K3TaO8 [I-42m] by MACE-MPA-0 (machine-learned potential) => formation energy -1.62 eV/atom
CoPt2Al2 [Imm2] by MACE-MPA-0 (machine-learned potential) (remark: without LO-TO splitting) => highest zone-center phonon frequency 364 cm-1
PdNi5Sn2 [Pmm2], on the lattice of PdAg5Sn2 by PBE => net magnetic moment 0.11 μB/atom
Nb3W4 [Cm] by PET-OMat-S (machine-learned potential) => shear modulus (Hill average) 75.90 GPa, Young's modulus (Hill average) 205.8 GPa
ordered Hg0.75Zn0.25Se0.5Te0.25S0.25 [Pm], -1% biaxial strain in the (001) plane by MACE-MPA-0 (machine-learned potential) => energy relative to the unstrained cell 1.236 meV/atom, mean in-plane stress, positive in tension -0.675 GPa
LuYAl2O6 [P-3m1] by AM05 (remark: doubtful: it includes the strain energy of another functional's geometry) => formation energy -3.24 eV/atom
Cr3CoPdNi [P4mm] by PET-OMat-S (machine-learned potential) (remark: without LO-TO splitting) => highest zone-center phonon frequency 225 cm-1
Ta6CN5 [P2/m] by r²SCAN => density of states within about 0.4 eV of the Fermi level 0.352 states/eV per atom
γ-Ca2SiO4 [Pnma] by GLLB-SC => theoretical band gap 8.27 eV
FeNi [R-3m] by PBEsol (remark: doubtful) => density of states within about 0.2 eV of the Fermi level 0.841 states/eV per atom
Nb3Mo3Co7 [R3m], +2% uniaxial strain along [0001], other dimensions held by PBE => density of states within about 0.4 eV of the Fermi level 1.324 states/eV per atom, energy relative to the unstrained cell 7.188 meV/atom, uniaxial stress, positive in tension 8.400 GPa
BaCu2As2 [I4/mmm] by PBE => density 6.544 g/cm³, mean distance to the nearest neighbour 2.676 Å, lattice constant a 4.271 Å, lattice constant c 11.52 Å, mean distance from the Cu site to its 8 nearest neighbours 2.756 Å; vs measured: a = 4.445, c = 10.073 Å (ThCr2Si2 type, single crystal, 300 K, single-crystal X-ray diffraction)
Mg2AgSn2 [I41/amd], on the lattice of Li2AgSn2 by PBEsol => density of states within about 0.2 eV of the Fermi level 0.385 states/eV per atom
lutetium niobate [P2/c] by AM05 => formation energy -3.26 eV/atom
BaPbHfZrO6 [Pmmm] by PBEsol => theoretical band gap 3.40 eV
HfZr2GeO8 [Amm2] by HSE06 => theoretical band gap 3.95 eV